When Li₂TcCl₆ (P3̄1m, #162) is calculated with r²SCANh, the formation energy is -1.5 eV per atom.
We ran the Bethe-Salpeter equation (on r²SCAN's bands) on KBa2Se2Cl (P3m1) and found that its binding energy of the lowest singlet exciton by the Bethe-Salpeter equation is 0.481 eV, its height of the first bright exciton above the lowest singlet is 3 meV, its total oscillator strength of the first bright exciton is 0.27 per nm³ and its height of the lowest singlet exciton above the lowest triplet is 53.7 meV.
When NaPtGe₃ (I4mm, #107) is calculated with r2SCAN, the calculated band gap is 0.0 eV.
When Cu₂CdSiSe₄ (I4̄, #82) is calculated with r2SCAN, the density is 5.38 g/cm³, the energy above competing phases is 17 meV/atom and the cohesive energy is 3.41 eV/atom.
As measured, NaSb3F10 (P63) has a volume of 16.14 Å³/atom (diffraction). When NaSb3F10 (P63) is calculated with rev-vdW-DF2, the volume is 16 Å³ per atom.
When SrPdH2F (P4/mmm) is calculated with r2SCAN, the volume is 13 Å³ per atom.
When B₄N₄H₃F₃ (R3, #146) (wavelength: 532) is calculated with at 532 nm, r²SCAN carried to HSE06's gap by Miller's rule, the largest phase-matched effective d at 532 nm is 4.01 pm/V, the phase-matched d²/n³ at 532 nm is 3.14 pm²/V², the powder's d at 532 nm is 4.06 pm/V and the d for like polarisations at 532 nm in the best direction is 5.88 pm/V.
We ran r2SCAN on Lu2Ir2Te (R-3m) and found that its formation energy is -1.1 eV per atom.
When CsRbI₂ (R3̄m, #166) (temperature: 300) is calculated with PET-OMAD, anharmonic (SCPH) (on a structure that the potential relaxed and DFT didn't), the lowest static frequency in the superlattice at 300 K by SCPH in a learned potential is 15 cm⁻¹, the static frequency of the softest mode that doubles the cell at 300 K by SCPH in a learned potential is 20 cm⁻¹, the anharmonicity σ at 300 K by SCPH in a learned potential is 0.47, the vibrational free energy at 300 K by SCPH in a learned potential is -115.5 meV per atom and the temperature from which it is stable by SCPH in a learned potential is 0.0 K.
We ran time-dependent r²SCAN on layered alpha-LiAlO₂ and found that its main peak of electron energy loss by TDDFT is 25.1 eV.
When Zn₂SeS (P4̄m2, #115) is calculated with a calculation of effective masses (r²SCAN on HSE06's structure, without spin-orbit coupling), the mean hole mass is 0.68 mₑ, the density-of-states mass of the electrons is 0.16 mₑ, the electron mass in the lightest direction is 0.17 mₑ, the electron mass in the heaviest direction is 0.17 mₑ, the electrons' distance to the next band at their edge is 1.46 eV and the density-of-states mass of the holes is 1.56 mₑ.
We ran r²SCAN+rVV10 on KNaMg2H3F3 (R-3m) and found that its density is 2.37 g/cm³, its energy above competing phases is 36 meV/atom and its cohesive energy is 3.47 eV/atom.
When BrCl2 (Cmce) is calculated with r²SCAN+rVV10, the net magnetic moment is 0.0 μB per atom.
We ran optB86b-vdW on TiNF (P2₁/c, #14) and found that its net magnetic moment is 0.0 μB per atom.
We ran r²SCAN+U on NaLiNiF₆ (P312, #149) and found that its bulk modulus is 40 GPa.
We ran r2SCAN on Zr3TiO8 (P1) and found that its density is 5.43 g/cm³, its energy above competing phases is 22 meV/atom and its cohesive energy is 7.32 eV/atom.
We ran r²SCAN+rVV10 on CaBeB₂O₅ (C2, #5) and found that its net magnetic moment is 0.0 μB per atom.
Experiment gives SnSb (Fm-3m) a volume of 28.79 Å³/atom (diffraction). When SnSb (R3m, #160) is calculated with r²SCAN+rVV10, the volume is 29 Å³ per atom.
We ran r²SCAN+rVV10 on RbCrSe (P4/nmm) and found that its volume is 26 Å³ per atom.
When geikielite (MgTiO3) (R-3) is calculated with Boltzmann equation in r²SCAN, the mean lattice thermal conductivity in r2SCAN at 600 K is 5.9 W/(m K).
We ran r²SCAN+rVV10, from the Fermi surface on Ba3Pt2Bi2I (P63/mmc) and found that its mean plasma frequency is 2.50 eV.
When BiSbS₃ (P2₁/m, #11) is calculated with r2SCAN, the electronic permittivity is 9.89, the lowest optical vibration at Γ is 35 cm⁻¹, the highest vibration at Γ, with the longitudinal shift is 325 cm⁻¹ and the mean frequency of the polar vibrations is 52 cm⁻¹.
When Li₂NiRu₃Si₂ (P4̄m2, #115) is calculated with r2SCAN, the highest vibration at Γ, without the longitudinal shift is 541 cm⁻¹, the lowest optical vibration is 122 cm⁻¹ and the root-mean-square frequency of the vibrations is 322 cm⁻¹.
When LaYSi₂ (Cmcm, #63) is calculated with r2SCAN (remark: the magnetic order is undecided), the largest atomic moment is 0.07 μB, the magnetisation is 0.04 T, the size of the spin polarisation at Fermi level is 27 % and the lead of parallel spins over the best other order is 3 meV per magnetic atom.